DFT results

Formula  Space group  Case  lab value  Functional  Result
W3HfS4Se4  P-6m2, #187  -  -  DFT-PBEsol  DOS near E_F (about ±0.4 eV) 0.172 states/eV per atom
CuBiSCl2  Cmcm, #63  uniaxial strain ε = -1% along [100]  unstrained CuBiSCl2 (Cmcm): band gap 1.44 eV (polycrystal, optical transmission)  PBE+D3(BJ)  calculated band gap 0.7 eV